{"compound": "tetragonal O3PbTi", "space_group": "#99", "method": "GGA-PBE", "remark": "doubtful: it relaxed to a cell whose proportions differ from the given one's by over 8%", "V/N [Å³ per atom]": 14.0, "experiment": "volume 12.62 Å³/atom (298 K, diffraction)"}
{"compound": "AlBP2", "space_group": "P3m1", "system": "-3% uniaxial strain along [1-100]", "method": "GGA-PBEsol", "shear sound speed (polycrystalline) [km s⁻¹]": 5.067, "θ_D from the mean sound velocity [K]": 672.1}
{"compound": "MgNaSb", "space_group": "#129", "method": "GGA-PBEsol", "G_Hill [GPa]": 16.25, "isotropic Young's modulus in the Voigt–Reuss–Hill (VRH) scheme [GPa]": 41.03, "single-crystal elastic constant C11 [GPa]": 64.90, "single-crystal elastic constant C12 [GPa]": 6.86, "single-crystal elastic constant C13 [GPa]": 15.68, "single-crystal elastic constant C33 [GPa]": 53.11}
{"compound": "chalcopyrite-type LiN2P", "method": "GW (G₀W₀@PBE)", "theoretical band-gap energy [eV]": 5.33}